Simulation summary

compound, space group, theory, remark, average volume per atom [Å3/atom], lab value
Ti2ZrS2Se4, "P3m1, trigonal", HSE06+D3(BJ), -, 20.6, -
GaAlIn2Se4, "I-42m, tetragonal", HISS, -, 25.3, -
BaSrNBr, "R-3m, rhombohedral", r2SCAN meta-GGA, -, 26.8, -
InCu2Mg3, "P4/mmm, tetragonal", MACE-MPA-0 (machine-learned potential), -, 18.1, -
InLuSe2, "Cm, monoclinic", PET-OMAD-S (machine-learned potential), -, 26.1, -
Rb2K2NaF5, "C2/m, monoclinic", PET-MAD-S 1.6+D3(BJ) (machine-learned potential), -, 18.4, -
Al3P2Sb, "I-4m2, tetragonal", DFT (PBEsol), -, 23.0, -
In6AlAs6Sb, R3m, DFT (PBEsol), -, 28.3, -
Zn2C, P-3m1, r2SCAN meta-GGA, -, 12.7, -
MnCo, "P4/mmm, tetragonal", PET-OMat-S (machine-learned potential), doubtful: it relaxed to a cell whose proportions differ from the given one's by over 8%, 10.7, -
Ca2SiGeO6, Pmc21, r2SCAN meta-GGA, -, 12.8, -
Ag3Mg, "Pmmm, orthorhombic", DFT (PBEsol), -, 17.1, Ag3Mg (Pm-3m): volume = 17.34 Å³/atom (diffraction)